Simulation summary

Crystal & Space group & Case & Functional & Remark & Result & measured \\
\hline
monoclinic NiO₈Tc₂ (001) surface & C2/m & - & r2SCAN+rVV10 & - & semilocal ionization energy 8.22 eV; CBM depth below vacuum (semi-local functional) 5.69 eV & - \\
Co5Ir & P-3m1 & - & r²SCAN & - & net spin moment 0.00 μB/atom & - \\
Sc2TeO6 & P42/mnm & - & HSE & - & formation energy -2.56 eV per atom & - \\
tetragonal In₅Pt₃ & P4/nmm & neutral Vac_Pt, Pt-rich & r²SCAN & - & formation energy E_f 0.47 eV & - \\
hexagonal ordered Hf₀.₅Zr₀.₅N & P6₃/mmc & neutral Vac_N & r²SCAN & - & vacancy-induced change in total magnetic moment 0.00 Bohr magnetons & - \\
tetragonal Be₂₄GeTe₃₂Zn₇ (101) surface & P4̄2m & - & r²SCAN & - & surface energy γ 0.34 J/m2 & - \\
orthorhombic LiRhSn & Cmcm & - & GGA-PBEsol & - & formation energy -0.47 eV per atom & - \\
BaSiO3 & R-3m & - & r²SCAN & - & modulus of rigidity 95 GPa; E 236 GPa & - \\
CaLaAsTe & P4/mmm & - & r2SCAN+rVV10 & - & net spin moment 0.00 μB/atom & - \\
HfRu3Al2 & P-3m1 & - & r²SCAN & - & modulus of rigidity 89 GPa; E 234 GPa & - \\
SrMgCdP2 & P21/m & - & GGA-PBEsol & - & net spin moment 0.00 μB/atom & - \\
tetragonal CoPPt₅ & P4/mmm & - & r²SCAN & - & average volume per atom 14.9 Å³/atom & - \\
rhombohedral AlSiTe & R3̄m & - & the study of doping limits (r2SCAN+rVV10, against HSE06's band edges) & - & Fermi-level limit for hole doping, measured upward from the top of the valence band -0.63 eV; depth of the n-type pinning level below the bottom of the conduction band 0.39 eV; min(n-type doping limit below CBM, p-type doping limit above VBM) -0.63 eV & - \\
alpha-AsMn & P6₃/mmc & - & r2SCAN+rVV10 & - & maximum on-site magnetic moment 3.68 Bohr magnetons; saturation magnetisation μ_0M_s 1.23 T; abs(P(EF)) 7 %; energy advantage of parallel spin alignment over the best alternative arrangement 76 meV per magnetic atom & ordered moment 3.3 μB (for Mn, 4 K, neutron diffraction), saturation magnetisation 0.842 T (298 K) \\
orthorhombic Be₃Ni & Immm & - & r²SCAN & - & modulus of rigidity 104 GPa; E 257 GPa & - \\
Ga2AlN3 & P-4m2 & - & HSE & - & computed minimum direct band gap 3.20 eV; computed SOC-corrected band gap 3.19 eV & Ga2AlN3 (alloy, P63mc): band gap 4.09 eV (film, photoluminescence peak) \\
monoclinic AsCuO₄Tl₂ & P2₁ & Hᵢ & the study of a defect in HSE06 (on r2SCAN's structures) & - & acceptor transition level of the defect above the valence band maximum (HSE06) 2.45 eV; depth of the deepest CTL from the closest band edge (HSE06 hybrid functional) 0.42 eV; interstitial H donor level below the CBM (HSE06) 0.42 eV & - \\
trigonal Hf₂InO₁₂Rb₄SbZr & P3m1 & - & r²SCAN & - & formation energy -2.61 eV per atom & - \\
Cu3Al15TeS23 & P1 & - & r2SCAN+rVV10 & - & net spin moment 0.00 μB/atom & - \\
hexagonal Pd₂Pt₃Sr & P6/mmm & - & r²SCAN & - & average volume per atom 18.5 Å³/atom & - \\
monoclinic AlB₂O₆Sc & P2/c & - & HSE & - & computed energy band gap 6.54 eV & - \\
triclinic B₂GdO₆Ti & P1̄ & - & r2SCAN+U & the magnetic order is undecided & maximum on-site magnetic moment 6.87 Bohr magnetons; saturation magnetisation μ_0M_s 0.00 T; energy advantage of parallel spin alignment over the best alternative arrangement -2 meV per magnetic atom & - \\
orthorhombic As₂BeCa₂ & Ibam & - & r2SCAN+rVV10 & - & bulk modulus B0 60 GPa & - \\
rhombohedral AlCa₁₆O₆₄Y₃₁ & R3̄m & - & HSE & - & computed energy band gap 5.62 eV & - \\